{"compound": "La3Si2N3O4", "space_group": "Immm", "system": "+1.5% biaxial strain in the (001) plane", "method": "GGA-PBE", "longest center-to-vertex distance in the Si coordination polyhedron [angstrom]": 1.904, "ε_⊥ (normal to the (001) plane) [%]": -1.744}
{"compound": "wurtzite mercuric sulfide", "observed": "HgS (cinnabar, P3121): density = 8.18 g/cm³ (typical value for natural mineral)", "method": "GGA-PBE", "unit-cell edge length a [angstrom]": 4.246, "cell parameter along the c axis [angstrom]": 6.931, "ρ [g/cm3]": 7.141, "nearest-neighbor distance averaged over all atoms [angstrom]": 2.596}
{"compound": "orthorhombic CoPd", "space_group": "Cmmm, #65", "system": "+2% uniaxial strain along [001]", "observed": "unstrained CoPd (phase not stated): saturation moment per atom = 1.16 μB", "method": "GGA-PBEsol", "magnetic moment [μ_B/atom]": 1.09}
{"compound": "tetragonal KCoO2", "space_group": "I-4, #82", "system": "-0.75% biaxial strain in the (001) plane", "observed": "unstrained KCoO2 (tetragonal, P4/nmm): density = 3.65 g/cm³ (powder, directly measured, not X-ray density)", "method": "GGA-PBE", "unit-cell edge length a [angstrom]": 5.721, "cell parameter along the c axis [angstrom]": 7.383, "ρ [g/cm3]": 3.574, "nearest-neighbor distance averaged over all atoms [angstrom]": 2.068, "d_min(K–first shell) [angstrom]": 2.755, "longest center-to-vertex distance in the K coordination polyhedron [angstrom]": 2.755}
{"compound": "rhombohedral Cs6OBr4", "space_group": "R-3c, #167", "method": "HSE06+D3(BJ)", "calculated direct gap E_g,dir [eV]": 2.849}
{"compound": "hexagonal Hf3Ru2", "space_group": "P6_3/m, #176", "method": "GGA-PBE", "remark": "without LO-TO splitting", "highest Γ-point phonon frequency [cm⁻¹]": 362}
{"compound": "Ga2AlSb3", "space_group": "P3m1", "system": "-0.8% biaxial strain in the (0001) plane", "method": "HSE06@PBE", "calculated direct gap E_g,dir [eV]": 0.704}
{"compound": "hexagonal NbMo2WS8", "space_group": "P-6m2, #187", "method": "DFT-LDA", "remark": "doubtful", "electronic density of states near the Fermi level (within about 0.4 eV) [states/eV per atom]": 0.188}
{"compound": "monoclinic InLiSe", "space_group": "C2/m, #12", "method": "GGA-PBEsol", "volume per atom [Å^3/atom]": 25.9}
{"compound": "cubic Sc3LaB", "space_group": "Pm-3m, #221", "method": "DFT-LDA", "remark": "without LO-TO splitting", "highest Γ-point phonon frequency [cm⁻¹]": 444}
{"compound": "WMoP2Br2", "space_group": "P-6m2", "system": "at 1.5 GPa", "method": "rev-vdW-DF2", "unit-cell edge length a [angstrom]": 3.206, "cell parameter along the c axis [angstrom]": 12.30, "ρ [g/cm3]": 7.604, "nearest-neighbor distance averaged over all atoms [angstrom]": 2.546, "d_min(Mo–first shell) [angstrom]": 2.637, "longest center-to-vertex distance in the Mo coordination polyhedron [angstrom]": 2.637}
{"compound": "orthorhombic NbW3Se8", "space_group": "Pmm2, #25", "method": "PBE+D3(BJ)", "longest center-to-vertex distance in the Nb coordination polyhedron [angstrom]": 2.583}
{"compound": "orthorhombic TiTaAl6", "space_group": "Cmmm, #65", "method": "GGA-PBEsol", "ΔH_f [eV atom⁻¹]": -0.37}
{"compound": "rhombohedral NdOF", "space_group": "R-3m", "system": "-4.5% biaxial strain in the (0001) plane, other dimensions held", "method": "GGA-PBEsol", "magnetic moment [μ_B/atom]": 1.00}
{"compound": "trigonal ordered Si0.5Ge0.5", "space_group": "P3m1, #156", "system": "+1% uniaxial strain along [0001]", "method": "GGA-PBEsol", "lowest zone-centre optic mode frequency (negative when imaginary) [cm⁻¹]": 63.31}
{"compound": "rhombohedral ordered Si0.5Ge0.4Sn0.1", "space_group": "R3m, #160", "system": "-0.8% biaxial strain in the (0001) plane", "method": "GFN1-xTB (tight binding)", "calculated band gap [eV]": 0.00}
{"compound": "tetragonal PdNiGe2", "space_group": "P4mm, #99", "method": "GGA-PBEsol", "volume per atom [Å^3/atom]": 14.1}
{"compound": "orthorhombic Ag3In3Pb2", "space_group": "Pmm2, #25", "system": "at 4 GPa", "method": "MACE-MPA-0 (machine-learned potential)", "volume per atom [Å^3/atom]": 23.0}
{"compound": "rhombohedral yttrium orthoaluminate", "space_group": "R-3c, #167", "method": "optB88-vdW", "calculated direct gap E_g,dir [eV]": 5.137}
{"compound": "cubic perovskite rubidium zinc fluoride", "space_group": "Pm-3m, #221", "method": "HSEsol", "calculated direct gap E_g,dir [eV]": 7.498}
{"compound": "cubic Zr3TaC4", "space_group": "Pm-3m, #221", "method": "r²SCAN", "electronic density of states near the Fermi level (within about 0.2 eV) [states/eV per atom]": 0.177}
{"compound": "orthorhombic SrGa2In2", "space_group": "Imm2, #44", "method": "PET-MAD-S 1.6 (machine-learned potential)", "remark": "without LO-TO splitting", "highest Γ-point phonon frequency [cm⁻¹]": 201}
{"compound": "orthorhombic ZnSn2O5", "space_group": "Cmcm, #63", "method": "HSE06@PBE", "calculated band gap [eV]": 2.70}
{"compound": "orthorhombic Nb3MoRu5Co3", "space_group": "Pmm2, #25", "system": "+2% uniaxial strain along [001], other dimensions held", "method": "GGA-PBE", "calculated band gap [eV]": 0.00}
{"compound": "trigonal ordered Ba0.5Sr0.5Mg2Bi2", "space_group": "P-3m1, #164", "system": "+1.2% uniaxial strain along [1-100]", "method": "GGA-PBE", "unit-cell edge length a [angstrom]": 4.926, "cell parameter along the c axis [angstrom]": 16.32, "ρ [g/cm3]": 5.649, "nearest-neighbor distance averaged over all atoms [angstrom]": 3.091, "d_min(Ba–first shell) [angstrom]": 3.592, "longest center-to-vertex distance in the Ba coordination polyhedron [angstrom]": 3.604}
{"compound": "CrZr4NbN6", "space_group": "P-3m1", "system": "on the lattice of CrTi4NbN6", "method": "DFT-LDA", "calculated band gap [eV]": 0.00}
{"compound": "CaCu5-type SrCu5", "method": "GGA-PBE", "electronic density of states near the Fermi level (within about 0.2 eV) [states/eV per atom]": 0.474}
{"compound": "TaWCo6", "space_group": "P-6m2", "method": "MACE-MPA-0 (machine-learned potential)", "ΔH_f [eV atom⁻¹]": -0.14}
{"compound": "monoclinic ordered Sc0.75In0.25N", "space_group": "C2/m, #12", "method": "revPBE", "effective mass of electrons [m0]": 0.48}
{"compound": "cubic Hf3SnO8", "space_group": "Pm-3m, #221", "method": "GGA-PBEsol", "ΔH_f [eV atom⁻¹]": -3.04}
{"compound": "hexagonal La3FeWO9", "space_group": "P6_3, #173", "method": "PBE+U", "volume per atom [Å^3/atom]": 15.2}
{"compound": "gamma-cuprous bromide", "space_group": "F-43m, #216", "observed": "highest zone-centre phonon = 135 cm⁻¹ (77 K, inelastic neutron scattering)", "method": "GGA-PBEsol", "remark": "without LO-TO splitting", "highest Γ-point phonon frequency [cm⁻¹]": 145}